DFT results

dicadmium stannate (Cd2SnO4) (space group Pbam), -1.2% biaxial strain in the (100) plane by DD-r2SCANH -> calculated smallest direct gap 2.958 eV
InCu3S2 (indium copper sulfide) (space group C2/m) by HSE06 hybrid DFT -> calculated smallest direct gap 1.356 eV
LiCuGa2Se2S2 (space group C2), +2.4% biaxial strain in the (010) plane by HSE06 hybrid DFT -> calculated smallest direct gap 2.443 eV, energy relative to the unstrained cell 4.833 meV/atom, mean in-plane stress, positive in tension 1.491 GPa
MoSiGe (space group P3212), +1.5% biaxial strain in the (0001) plane by HISS -> calculated smallest direct gap 1.056 eV, energy relative to the unstrained cell 7.873 meV/atom, mean in-plane stress, positive in tension 5.923 GPa
aluminum orthoniobate (AlNbO4) (space group I-4m2), -2% biaxial strain in the (001) plane by TASK -> calculated smallest direct gap 2.466 eV
rock-salt ZnO (space group Fm-3m) by DFT-LDA -> calculated smallest direct gap 2.735 eV; vs observed: ZnO (wurtzite, P63mc): band gap 3.2 eV
BaZnPt2O6 (space group Amm2) by TASK -> calculated smallest direct gap 1.492 eV
Al3Ga2Sb2As3 (space group Cm), +0.5% biaxial strain in the (001) plane by DFT-LDA -> calculated smallest direct gap 0.788 eV
MgCdZnTe2Se (space group C2) by HISS -> calculated smallest direct gap 2.472 eV
InGa4N5 (space group Imm2) by LC-ωPBE -> calculated smallest direct gap 7.389 eV; vs observed: InGa4N5 (alloy, P63mc): band gap 2.66 eV (film, 45 nm, band-edge photoluminescence peak)
YHOSe (space group P2_1/m), -1.5% biaxial strain in the (001) plane by WC -> calculated smallest direct gap 2.584 eV
Zn3S2Se (space group R3m), +1.5% biaxial strain in the (0001) plane by HSE06 hybrid DFT -> calculated smallest direct gap 2.763 eV
Sn2PbSi5 (tin lead silicide) (space group P-42m), on the lattice of Sn2GeSi5 by r2SCAN meta-GGA -> calculated smallest direct gap 0.180 eV
B1 indium mononitride, -2.4% biaxial strain in the (110) plane, other dimensions held by HSE06 hybrid DFT -> calculated smallest direct gap 2.334 eV, energy relative to the unstrained cell 22.33 meV/atom, mean in-plane stress, positive in tension -12.64 GPa; vs observed: unstrained InN (P63mc): band gap 0.7 eV (photoluminescence)
Na4RaP2 (sodium radium phosphide) (space group R-3m) by DD-r2SCANH -> calculated smallest direct gap 1.823 eV
In2Ga3Al2P7 (indium gallium aluminum phosphide) (space group R3m) by HISS -> calculated smallest direct gap 2.210 eV
ordered Ga0.5Al0.5N (space group P4/mmm), +3% uniaxial strain along [100] by N12 -> calculated smallest direct gap 1.946 eV
MgZn2F6 (magnesium zinc fluoride) (space group P-31m), at 12 GPa by DFT (PBEsol) -> calculated smallest direct gap 5.106 eV
elemental selenium (Se) (space group P3_221) by PBEsol+D3 -> calculated smallest direct gap 1.045 eV; vs observed: Se (β, P21/c): band gap 1.74 eV
MgZn2S2Te (space group Imm2) by RS-DDH+SOC -> calculated smallest direct gap 2.338 eV
LuScCu2O2Te2 (space group P4mm) by HSE06 hybrid DFT -> calculated smallest direct gap 2.003 eV
Al4P2AsSb (space group Amm2), +0.75% biaxial strain in the (001) plane by HSE06 hybrid DFT -> calculated smallest direct gap 1.321 eV
magnesium dioxide (MgO2) (space group Pa-3), -2% biaxial strain in the (001) plane by AM05 -> calculated smallest direct gap 3.929 eV; vs observed: MgO2 (Pa-3): optical gap 4.41 eV (nanostructure, UV-Vis absorption)
SiSSe (space group Cmmm), at 8 GPa by HSE06+D3(BJ) -> calculated smallest direct gap 2.157 eV
Cs4Au2PSb (space group Amm2) by DFT (PBEsol) -> calculated smallest direct gap 1.038 eV
Sc2InGaN4 (scandium indium gallium nitride) (space group Pm) by PBE0 -> calculated smallest direct gap 3.456 eV
In3GaSe3S (space group R3m), +1.5% shear strain between [1-100] and [0001] by PBE0 -> calculated smallest direct gap 1.877 eV
Cd2HgS2Te (space group P3m1) by CAM-B3LYP -> calculated smallest direct gap 2.647 eV
InSnO3 (indium tin oxide) (space group P-31m) by HISS -> calculated smallest direct gap 3.282 eV
WMo2STe3Se2 (space group Cm), +3% biaxial strain in the (001) plane by BEEF-vdW -> calculated smallest direct gap 1.016 eV
wurtzite ZnS (space group P63mc) by vdW-DF-cx -> calculated smallest direct gap 2.319 eV; vs observed: band gap 3.91 eV (2H, 2 K, gap at Gamma)
AgAlSiO4 (space group I-4) by B1WC -> calculated smallest direct gap 4.275 eV